Calculated properties

## LuTaO4 [P21], compare: structure
DFT (PBE) results
volume per atom (PBE): 11.52 Å^3/atom
ΔE_f (PBE): -3.141 eV per atom
measured: LuTaO4 (P2/c): volume = 11.92 Å³/atom (diffraction)